{"compound": "CuHg2GaTeS3", "space_group": "#8", "method": "HSE06", "volume [Å³/atom]": 24.4}
{"compound": "NaLiAgSb", "space_group": "#216", "method": "r2SCAN", "volume [Å³/atom]": 20.0}
{"compound": "Ag2CdGeSeS3", "space_group": "#8", "method": "PBEsol", "volume [Å³/atom]": 23.0}
{"compound": "CsRbCdBe2O4", "space_group": "#8", "method": "MACE-MPA-0+D3(BJ) (machine-learned potential)", "volume [Å³/atom]": 14.3}
{"compound": "D022 WNi3", "method": "r2SCAN", "volume [Å³/atom]": 11.6}
{"compound": "GaAsO4", "space_group": "#216", "method": "PBEsol", "volume [Å³/atom]": 21.3, "observed": "GaAsO4 (P3121): volume = 13.63 Å³/atom (293 K, diffraction)"}
{"compound": "CoSi", "space_group": "#62", "method": "LDA", "volume [Å³/atom]": 11.1}
{"compound": "Rb4CdP2", "space_group": "#166", "method": "HSEsol", "volume [Å³/atom]": 39.3}
{"compound": "4H-SnS2", "method": "rVV10", "volume [Å³/atom]": 23.7}
{"compound": "Zn2As2O7", "space_group": "C2/m", "system": "at 15 GPa", "method": "LDA+U", "volume [Å³/atom]": 10.2, "observed": "Zn2As2O7 (C2/c) at ambient pressure: volume = 12.13 Å³/atom (240 K, diffraction)"}
{"compound": "Se", "space_group": "#148", "method": "r2SCAN+D3(BJ)+SOC", "volume [Å³/atom]": 27.4, "observed": "volume = 27.51 Å³/atom (diffraction)"}
{"compound": "Au5Ag", "space_group": "#65", "system": "-1% [010] uniaxial strain", "method": "r2SCAN", "volume [Å³/atom]": 17.5}